compound & space group & case & method & remark & result & experimental value \\
\hline
BiS$_4$Sb$_3$Te$_2$ & Cm, No. 8 & -1% [010] uniaxial strain & r²SCAN+D3(BJ) & - & maximum distance from Bi to its first-shell neighbors 2.909 Å; mean lateral strain ε$_{lat}$ 0.317 % & - \\
BaSe$_4$W & I4$_1$/amd, No. 141 & (001)-plane biaxial strain: +2%, cell clamped out of plane & HSE06 hybrid DFT & - & calculated band gap E$_g$ 1.76 eV & - \\
La2Cu2GeSn & P-6m2 & - & DFT (PBEsol) & - & modulus of rigidity (Hill average) 44.45 GPa; E$_{VRH}$ 112.2 GPa; elastic stiffness constant C$_{11}$ 158.4 GPa; elastic stiffness constant C$_{12}$ 58.80 GPa; elastic stiffness constant C$_{13}$ 53.01 GPa; elastic stiffness constant C$_{33}$ 91.20 GPa & - \\
CdSe$_3$Zn$_2$ & Imm2, No. 44 & pressure: 1 GPa & vdW-DF-C09 & - & V/N 24.3 Å^3/atom & - \\
Ge$_6$Si$_3$Sn & Cm, No. 8 & - & GLLB-SC & - & calculated band gap E$_g$ 0.50 eV & - \\
GeRu$_3$SiZn & I4/mmm, No. 139 & - & DFT-LDA & doubtful: it includes the strain energy of another functional's geometry & ΔH$_f$ -0.32 eV/atom & - \\
hexagonal CoGeMn & P6$_3$/mmc, No. 194 & under biaxial strain of +1.6% in the (10$\bar{1}$0) plane & HSE06 hybrid DFT & - & magnetic moment 1.61 μB/atom & unstrained CoGeMn (Ni2In type, P63/mmc): saturation moment per atom = 0.92 μB \\
S$_2$Sb$_3$ScSe$_4$ & Pm, No. 6 & - & MACE-MPA-0+D3(BJ) (machine-learned potential) & - & B$_0$ 29 GPa & - \\
InLaSi$_2$ & P$\bar{3}$m1, No. 164 & under biaxial strain of -3% in the (11$\bar{2}$0) plane & r2SCAN meta-GGA & without LO-TO splitting & highest Γ-point phonon frequency 325 cm-1 & - \\
BiFeLa$_3$ & R3m, No. 160 & under biaxial strain of +1% in the (0001) plane & DFT-LDA & - & density of states within about 0.2 eV of the Fermi energy 0.857 states/eV per atom; total energy per atom referenced to zero strain 1.987 meV/atom; average in-plane stress (tensile positive) 1.196 GPa & - \\
C$_2$MoSiW$_2$ & Amm2, No. 38 & - & DFT (PBEsol) & - & density of states within about 0.2 eV of the Fermi energy 0.425 states/eV per atom; modulus of rigidity (Hill average) 123.3 GPa; E$_{VRH}$ 324.5 GPa; direction-averaged Drude plasma frequency 3.616 eV; ρ$_{0λ}$ averaged over transport directions 15.52 10⁻¹⁶ Ω m²; ν (Hill average) 0.316 & - \\
GeSi$_5$ & P3m1, No. 156 & under biaxial strain of -2.25% in the (0001) plane & PBEsol on HSE06 bands + spin-orbit coupling & doubtful & isotropically averaged electron mobility μ$_e$ at 300 K 648.9 cm²/(V s); mean μ$_e$ in the strained plane at 300 K 516.8 cm²/(V s); mobility of electrons along the normal to the strained plane at T = 300 K 913.0 cm²/(V s) & - \\
Li$_2$O & P4$_2$/mnm, No. 136 & under biaxial strain of +3% in the (001) plane & DFT (PBEsol) & doubtful & average lattice thermal conductivity at 300 K 17.55 W/(m·K); κ$_L$ perpendicular to c at 300 K 13.37 W/(m·K); mean phonon thermal conductivity κ$_{ph}$ at 300 K, excluding phonon-isotope scattering 18.16 W/(m·K) & - \\
β-Bi$_2$O$_{11}$Ti$_4$ & - & - & r2SCAN meta-GGA & - & V/N 12.2 Å^3/atom & volume = 12.24 Å³/atom (diffraction) \\
Cu$_7$Ni & Fm$\bar{3}$m, No. 225 & - & r²SCAN+rVV10 & - & V/N 11.1 Å^3/atom & - \\
KGeTaO5 & C2/c & - & DFT (PBEsol) & without LO-TO splitting & highest Γ-point phonon frequency 928 cm-1 & - \\
SiTaTi & P4/nmm, No. 129 & - & DFT-LDA & - & ΔH$_f$ -0.54 eV/atom & - \\
thortveitite-type Ca2As2O7 & C2/m & - & GW (G0W0 from HSE06) & - & calculated minimum direct energy gap 7.301 eV & - \\
As$_3$Ga$_5$Sb$_2$ & I$\bar{4}$m2, No. 119 & - & HSE06 hybrid DFT & - & calculated band gap E$_g$ 0.82 eV & GaAs0.6Sb0.4 (alloy, F-43m): band gap = 0.95 eV (298 K, E0 transition; flash-evaporated films and bulk samples, optical measurement) \\
Br5 Cs2 I1 Th1 & I4mm & +1.6% uniaxial strain along [100], other dimensions held & HSE06 hybrid DFT & - & mean distance to the closest neighbouring atom 3.142 Å; minimum first-shell coordination distance d$_{min}$ of Cs 4.105 Å; maximum distance from Cs to its first-shell neighbors 4.196 Å & - \\
Se$_4$TeZn$_5$ & I$\bar{4}$m2, No. 119 & under biaxial strain of -1% in the (100) plane & HSE06 hybrid DFT & without LO-TO splitting & highest Γ-point phonon frequency 238 cm-1 & - \\
AuRbS & Cmcm, No. 63 & lattice parameters set to CsAuS values & DFT (PBEsol) & - & calculated minimum direct energy gap 1.981 eV & - \\
AgCu$_2$SbTe$_4$ & C2/m, No. 12 & - & MS0 & doubtful: the cell and its end members may not have kept one structure & mixing energy relative to Ag$_3$SbTe$_4$ and Cu$_3$SbTe$_4$ in the C2/m structure 11.50 meV/atom & - \\
As$_3$In$_6$NP$_2$ & P3m1, No. 156 & (0001)-plane biaxial strain: +2%, cell clamped out of plane & r2SCAN meta-GGA & - & frequency of the lowest Γ-point optical mode (negative values denote imaginary frequencies) 29.95 cm-1 & - \\
C$_3$Ga$_5$N & P6$_3$mc, No. 186 & - & r2SCAN meta-GGA & - & ΔH$_f$ 0.21 eV/atom & - \\
BaF$_6$Ir & R$\bar{3}$m, No. 166 & under biaxial strain of -0.75% in the (11$\bar{2}$0) plane & DFT (PBEsol) & without LO-TO splitting & highest Γ-point phonon frequency 615 cm-1 & - \\
SnTe$_4$V & P$\bar{6}$m2, No. 187 & - & optB86b-vdW & - & calculated band gap E$_g$ 0.00 eV & - \\
Br$_6$In$_2$KY & R3, No. 146 & - & DFT (PBEsol) & - & ΔH$_f$ -1.47 eV/atom & - \\
trigonal ordered Rb$_{0.5}$Na$_{0.5}$ZnSb & P-3m1, trigonal & - & TASK & - & hole effective mass m$_h$* harmonically averaged over directions 0.163 m0 & - \\
CrMgO$_4$ & I4$_1$/amd, No. 141 & - & DFT (PBEsol) & - & ε(0) 22.6 & - \\
MgCaTe2 & P4/mmm & - & DFT-LDA & without LO-TO splitting & highest Γ-point phonon frequency 203 cm-1 & - \\
BiHf$_2$NaO$_6$ & Imm2, No. 44 & - & r2SCAN meta-GGA & - & effective mass of electrons 0.61 m0 & - \\